| crystal | symmetry | system | method | remark | result | observed |
|---|---|---|---|---|---|---|
| KIn4I5 | I4/m | - | DFT-PBEsol | without LO-TO splitting | highest zone-center phonon 121 cm⁻¹ | - |
| CsRbGa2S4 | C2 | - | DFT-PBEsol | - | static dielectric constant 10 | - |
| AlIn3P3As | Cm | - | DFT-r2SCAN | - | lowest optical phonon at the zone centre (negative if imaginary) 52.29 cm⁻¹ | - |
| Bi4PtPd3Y4 | P-43m | - | DFT-HSE06 | without LO-TO splitting | highest zone-center phonon 174 cm⁻¹ | - |
| 6H-SiC | P63mc | -1% isotropic strain within the (10-10) plane | GFN1-xTB (tight binding) | - | volume 11 Å³ per atom | unstrained SiC (6-layer polytype, P63mc): volume = 10.36 Å³/atom (diffraction) |
| Pd2V3 | I4/mmm | - | DFT-HSE06 | - | volume 14 Å³ per atom | - |
| Pd2HfMg | P4/mmm | - | MACE-MPA-0 (machine-learned potential) | - | lowest optical phonon at the zone centre (negative if imaginary) 89.31 cm⁻¹ | - |
| Pb4GeCSn2 | R3m | - | PET-OMAD-S (machine-learned potential) | - | formation energy 0.6 eV per atom | - |